formula, space group, case, functional, remark, result, expt.
orthorhombic Nb3SiTe6, Pnma, -, r2SCAN+rVV10, -, G 26 GPa; elastic modulus 63 GPa, -
tetragonal Ti4AlGe7, I-4m2, -, r2SCAN+rVV10, -, elongation of the Wulff polyhedron 1; flatness of the equilibrium crystal shape 1.09; proportion of the equilibrium particle surface occupied by the dominant facet type 32.6 %; Wulff-shape surface energy Σγ_hkl A_hkl/ΣA_hkl 1.57 J m-2; 5 nm particle formation energy -0.286 eV/atom; sphericity of the equilibrium crystal shape 0.95, -
Li3Ga2, R-3m, -, r2SCAN+rVV10, -, volume per atom 14.7 Å³ per atom, volume 15.30 Å³/atom (diffraction)
Hf4Mn2In5, Pbam, -, r²SCAN, -, total magnetic moment per atom 0.49 μ_B/atom, -
rhombohedral Na3SmBr6, R3, -, r2SCAN+rVV10, -, ρ_calc 3.80 g/cm³; decomposition energy ΔEd (compound minus competing phases) 25 meV/atom, -
SrZnO2, Pnma, (101) surface, "DD-RSH-CAM, as a correction to r2SCAN", -, ionization energy (IE) calculated with the DD-RSH-CAM hybrid functional 5.95 eV; E_vac − E_CBM (DD-RSH-CAM) 0.64 eV, -
trigonal Ge5Te6, P-31c, -, r²SCAN, -, calculated band gap Eg 0.00 eV, -
monoclinic Ti6C3N2H, C2/m, -, r²SCAN, -, calculated band gap Eg 0.00 eV, -
monoclinic Ru2O5(20-1) slab, C2/c, -, RPBE, -, DFT-RPBE CH3 adsorption energy 0.41 eV, -
orthorhombic CsAu3Ga2(101) slab, Pnma, -, r²SCAN, -, electron work function 2.71 eV, -
orthorhombic BiCuSe, Pnma, -, r2SCAN+rVV10, -, G 15 GPa; elastic modulus 40 GPa, -
rhombohedral AlTa11N12(21-31) slab, R32, -, DFT-LDA, -, surface energy γ 3.06 J m-2, -
cubic Fe2Pd, Fd-3m, Al_i, r²SCAN, sensitive to the k-mesh, binding energy of an extra aluminum atom to the host lattice -1.89 eV; single-Al insertion potential -0.63 V, -
Ca2RuSi2, Immm, -, r²SCAN, -, ρ_calc 3.93 g/cm³; decomposition energy ΔEd (compound minus competing phases) 115 meV/atom; E_coh 4.52 eV/atom; total DOS at the Fermi energy 0.54 per eV per atom, -
cubic ordered InSb0.25As0.75, P-43m, -, GGA-PBEsol, -, volume per atom 29.8 Å³ per atom, -
orthorhombic Mo3Rh4(001) slab, Cmcm, -, RPBE, -, DFT-RPBE CO adsorption energy -1.60 eV, -
orthorhombic CuMg2AlSe4(110) slab, Pmn2_1, -, r2SCAN+rVV10, -, E_vac − E_VBM 5.39 eV, -
trigonal Sr3Al3TaSi2O14, P321, -, r²SCAN, -, heat of formation -3.33 eV/atom, -
triclinic Zn7Ta8VO28, P1, -, r²SCAN, the magnetic order is undecided, largest atom-resolved magnetic moment 2.02 Bohr magnetons; spontaneous magnetization 0.06 T; ferromagnetic stabilization energy relative to the lowest competing magnetic order 0.0 meV per magnetic atom, -
hexagonal CaZnSi(10-12) slab, P6_3/mmc, -, r²SCAN, -, electron work function 3.80 eV, -
monoclinic BiIn31Te32S16, Cm, -, HSEsol, -, bandgap calculated with spin–orbit coupling (SOC) 1.46 eV; ρ_calc 5.35 g/cm³; decomposition energy ΔEd (compound minus competing phases) 52 meV/atom, -
monoclinic Zr3SnO7, P2_1/m, -, r²SCAN, -, total magnetic moment per atom 0.00 μ_B/atom, -
FeB-type TiSi(210) slab, -, -, RPBE, -, ΔE_ads of undissociated H2 at the RPBE level -0.17 eV, -
monoclinic CsAlSe2, C2/c, -, r2SCAN+rVV10, -, G 8 GPa; elastic modulus 21 GPa, -
triclinic Ag4Hg3Sn2Se9, P1, -, r2SCAN+rVV10, -, G 11 GPa; elastic modulus 30 GPa, -
trigonal Mn4FeGe3(10-12) slab, P-31m, -, r²SCAN, -, surface energy γ 1.28 J m-2, -
tetragonal Sc2MoO6, P4_2/mnm, -, r²SCAN, -, high-frequency dielectric constant ε∞ (r2SCAN) 5.66, -
tetragonal In2MoO6(100) slab, P4_2/mnm, -, r²SCAN, -, surface energy γ 0.87 J m-2, -
AlAsSe3, Cmc21, -, rev-vdW-DF2, -, ρ_calc 4.94 g/cm³; decomposition energy ΔEd (compound minus competing phases) 19 meV/atom, -
tetragonal MnPd5S, P4/mmm, -, r²SCAN, -, ρ_calc 9.68 g/cm³; decomposition energy ΔEd (compound minus competing phases) 0 meV/atom; E_coh 4.17 eV/atom; total DOS at the Fermi energy 0.39 per eV per atom, -
tetragonal CaAg2Cd9, I4_1/amd, -, HSE, -, calculated band gap Eg 0.00 eV, -
cubic IrAsSe, P2_13, -, QSGW, -, smallest direct gap from quasiparticle self-consistent GW 2.62 eV, -